Simulation summary

crystal	symmetry	system	experiment	method	remark	result
δ-molybdenum mononitride	P63mc	(0001) plane strained biaxially by +1.5%, remaining dimensions unchanged	-	rev-vdW-DF2	-	density of states within about 0.4 eV of the Fermi level 0.390 states/eV per atom
zirconium platinum nickel silicide (ZrPt2NiSi4)	Pm	-	-	PET-OMat-S (machine-learned potential)	-	shear modulus (Hill average) 32.32 GPa; Young's modulus (Hill average) 90.12 GPa; Poisson's ratio (Hill average) 0.394; longitudinal speed of sound in a polycrystal 4.620 km/s; transverse speed of sound in a polycrystal 1.929 km/s; elastic Debye temperature 260.1 K
BiSbS3	-	sheet, +1.5% biaxial strain in its plane	-	HSE06@PBE	-	computed smallest direct gap 1.743 eV
ordered Cd0.5Zn0.5S	P-4m2	pressure: 4.5 GPa	-	DFT (PBEsol)	without LO-TO splitting	top optical phonon 331 cm-1
SnSi6C7	R3m	(11-20) plane strained biaxially by +2%, remaining dimensions unchanged	-	GFN1-xTB (tight binding)	-	hole mass (harmonic mean over directions) 1.262 m_e
gold indium chromium sulfide (AuInCr4S8)	F-43m	ferromagnetic order	-	HSE06 hybrid DFT	-	net moment 0.86 μB/atom
HFeSe2	P-1	-	-	r2SCAN meta-GGA	doubtful: it includes the strain energy of another functional's geometry	energy of formation 0.01 eV/atom
zirconium ditelluride (ZrTe2)	-	atomically thin sheet	-	PW91	-	computed band gap 0.00 eV
rubidium platinum carbide (Rb2PtC2)	P-3m1	at the lattice parameters of K2PtC2	unstrained Rb2PtC2 (P-3m1): highest zone-centre phonon = 1833 cm⁻¹ (powder, Raman)	DFT (PBE)	without LO-TO splitting	top optical phonon 1809 cm-1
ordered Na0.5Li0.5NbO3	R3	+2% (0001) biaxial strain	-	DFT (PBEsol)	-	computed band gap 3.05 eV
epsilon-Cu3Sn	Pmmn	-2.4% (001) biaxial strain	-	DFT-LDA	-	density of states within about 0.2 eV of the Fermi level 0.252 states/eV per atom; energy relative to the unstrained cell 9.276 meV/atom; mean in-plane stress, positive in tension -4.750 GPa
NbSiC2	P-4m2	-	-	DFT (PBE)	-	bulk modulus 187 GPa
tin tungsten oxide (SnWO5)	I4mm	-	-	SCAN	doubtful	hole mass (harmonic mean over directions) 1.495 m_e
cadmium zinc selenide (Cd5ZnSe6)	C2/m	-	-	DFT (PBE)	-	computed smallest direct gap 0.202 eV
ordered Mg0.2Zn0.8O	I-4	-	-	DFT (PBEsol)	-	mean electron mass 0.19 m_e
Sr2TiZrO6	P4/mmm	at 2 GPa	-	PET-MAD-S 1.6 (machine-learned potential)	-	volume 12.9 Å³/atom